At the HSE06 hybrid DFT level, TaMo3N4 (space group P-3m1) shows a theoretical band-gap energy of 0.00 eV.
At the DFT-LDA level, Mo2P3 (space group P-6m2, #187) ((0001) plane strained biaxially by +1.5%) shows a theoretical band-gap energy of 0.00 eV.
At the AM05 level, WAl5 (space group P6_322, #182) shows a theoretical band-gap energy of 0.00 eV.
At the HSE06 hybrid DFT level, LaZnPO (space group R-3m) (-4.5% uniaxial strain along [11-20], other dimensions held) shows a theoretical band-gap energy of 1.78 eV. Experiment gives unstrained LaZnPO (phase not stated) an optical gap of 1.7 eV (direct allowed; weak absorption tail below 3 eV, assigned with bulk data and calculations, optical absorption).
At the DFT-LDA level, ordered Cs1.5Rb0.5AuP (space group Pm, #6) ((001) plane strained biaxially by -3%) shows a theoretical band-gap energy of 0.55 eV.
According to r2SCAN meta-GGA, Ga3AlN3As (space group R3m, #160) (at the lattice parameters of Ga3AlN3P) (remark: doubtful: the gap is so narrow that the bands may be crossed or inverted) has a theoretical band-gap energy of 0.14 eV.
At the DD-r²SCANH level, LuNbO4 (space group Cmc21) shows a theoretical band-gap energy of 5.17 eV.
According to QSGW, half-Heusler TiPtGe (space group F-43m, #216) has a theoretical band-gap energy of 1.48 eV.
At the DD-r²SCANH level, SnSiSe3 (space group P2_1/c, #14) shows a theoretical band-gap energy of 2.53 eV.
According to HSE06 hybrid DFT, ordered Mg0.25Cd0.25Hg0.5Se (space group I-42m, #121) (+1.6% uniaxial deformation along [100]) has a theoretical band-gap energy of 1.05 eV.
According to r²SCAN-L, LuAgSSe (space group R-3m, #166) ((11-20) plane strained biaxially by +3%) has a theoretical band-gap energy of 1.52 eV.
According to HSE06 hybrid DFT, MoCu2Al (space group P2/m) (on the lattice of TiCu2Al) has a theoretical band-gap energy of 0.00 eV.
At the DFT (PBEsol) level, ordered Ba2.5Sr0.5OSe2 (space group C2/m, #12) shows a theoretical band-gap energy of 1.76 eV.
According to r2SCAN meta-GGA, Ca3In6Bi2Sb (space group C2/m, #12) has a theoretical band-gap energy of 0.00 eV.
At the PBE0 level, ordered BeHg2Te0.5Se2.5 (space group Cm, #8) ((001) plane strained biaxially by -3%) shows a theoretical band-gap energy of 1.68 eV.
According to HSE06 hybrid DFT, RbLi2BiBr6 (space group R-3) has a theoretical band-gap energy of 4.23 eV.
At the DFT (PBEsol) level, YLu3Zr2P6 (space group Amm2, #38) ((010) plane strained biaxially by -0.75%) shows a theoretical band-gap energy of 0.00 eV.
At the DSH level, CsAgSnCl6 (space group P312, #149) shows a theoretical band-gap energy of 6.02 eV.
According to GFN1-xTB (tight binding), GeSi2 (space group P3m1, #156) (+2.4% uniaxial deformation along [0001]) has a theoretical band-gap energy of 0.32 eV.
At the optB88-vdW level, rhombohedral Al4C3 shows a theoretical band-gap energy of 1.45 eV. Experiment gives it a band gap of 2.3 eV (single crystal, optical absorption).
According to HISS+SOC, Ge2Sb2S2Te3 (space group R3m, #160) has a theoretical band-gap energy of 0.46 eV.
At the HSE06 hybrid DFT level, RbBe2F5 (space group C2, #5) (sheared by +3% between the [010] and [100] axes) shows a theoretical band-gap energy of 9.61 eV.
At the HSE06 hybrid DFT level, ordered Ge0.4Sn0.6 (space group R3m, #160) (+4.5% biaxial strain parallel to (0001), zero out-of-plane strain) shows a theoretical band-gap energy of 0.00 eV.
According to WC, TiTaMo2 (space group F-43m, #216) has a theoretical band-gap energy of 0.00 eV.